DFT results

[r²SCAN] hexagonal Lu₂MgPt₃ (P6₃/mmc, No. 194), no spin: E_f = -1.12 eV/atom
[r²SCAN] hexagonal ReMnSi (P6̄2m, No. 189): E_f = -0.28 eV/atom
[r²SCAN] hexagonal ThNi₂H₄ (P6/mmm, No. 191): E_f = -0.22 eV/atom
[rev-vdW-DF2] orthorhombic HgTaS₃ (Cmcm, No. 63): E_f = -0.66 eV/atom
[r2SCAN+rVV10] monoclinic silver antimony disulfide (AgSbS₂) (P2/c, No. 13): E_f = -0.17 eV/atom [expt.: AgSbS2 (phase not stated): formation enthalpy -103 kJ/mol (298 K, EMF)]
[r²SCAN] tetragonal ThAsSe (P4/nmm, No. 129): E_f = -1.64 eV/atom
[r²SCAN] monoclinic NaAuTaTe₃ (P2₁/m, No. 11): E_f = -0.42 eV/atom
[r2SCAN+U+rVV10] hexagonal RbNiWCl₆ (P6̄m2, No. 187): E_f = -1.30 eV/atom
[r²SCAN] tetragonal cobalt(II) metavanadate (CoV₂O₆) (I4/mmm, No. 139): E_f = -2.21 eV/atom
[GGA-PBE] monoclinic CdSe₂O₅ (C2/c, No. 15): E_f = -0.89 eV/atom [expt.: CdSe2O5 (phase not stated): formation enthalpy -1.072 eV/atom (298 K, approximate, derived from dissolution enthalpy, acid solution calorimetry)]
[r2SCAN+U] monoclinic NiFe₃O₅F (C2, No. 5): E_f = -1.73 eV/atom
[r²SCAN] trigonal Y₂SiIBr (P3m1, No. 156): E_f = -1.48 eV/atom
[r2SCAN+U] rhombohedral Fe₅SiO₈ (R3m, No. 160): E_f = -1.89 eV/atom
[r²SCAN] monoclinic LiSrZr₂F₁₁ (C2/m, No. 12): E_f = -3.96 eV/atom
[r2SCAN+rVV10] rhombohedral CdGa₄Sb₄Se (R3m, No. 160): E_f = -0.30 eV/atom
[GGA-PBE] monoclinic LaGdFeSi₂ (C2/m, No. 12): E_f = -0.60 eV/atom
[r²SCAN] LaYCoN3 (Imm2): E_f = -1.12 eV/atom
[r2SCAN+U] V2F5 (P-1): E_f = -3.09 eV/atom
[GGA-PBE] tetragonal Ta₂W₂Ni (I4/mmm, No. 139): E_f = -0.04 eV/atom
[r2SCAN+U] tetragonal CoVO₄ (I4̄, No. 82): E_f = -1.73 eV/atom
[r2SCAN+rVV10] orthorhombic Ba₃GaSb₃ (Pnma, No. 62): E_f = -1.12 eV/atom
[r²SCAN] orthorhombic YSn (Pnma, No. 62): E_f = -0.84 eV/atom
[r²SCAN] rhombohedral lithium hexafluoroaurate (LiAuF₆) (R3̄, No. 148): E_f = -1.64 eV/atom
[r²SCAN] tetragonal LiGe (I4₁/amd, No. 141): E_f = -0.26 eV/atom
[r2SCAN+rVV10] monoclinic CuTeSeCl (P2₁/c, No. 14): E_f = -0.40 eV/atom
[r2SCAN+rVV10] monoclinic LuWN₃ (C2/c, No. 15): E_f = -1.21 eV/atom
[r²SCAN] Sm2Zn6As7 (R-3m): E_f = -0.65 eV/atom
[r²SCAN] BiCuF6 (R-3): E_f = -2.11 eV/atom
[r²SCAN] tetragonal WCo₂ZnAl₄ (I4/mmm, No. 139): E_f = -0.31 eV/atom
[r2SCAN+rVV10] tetragonal lithium magnesium nitride (LiMgN) (P4₂/mmc, No. 131): E_f = -0.74 eV/atom
[PBE0] rhombohedral LiLu₂O₃(OH) (R3m, No. 160): E_f = -2.77 eV/atom
[r2SCAN+U] CoO (P-3m1): E_f = -1.18 eV/atom [expt.: CoO (Fm-3m): formation enthalpy -237.9 kJ/mol]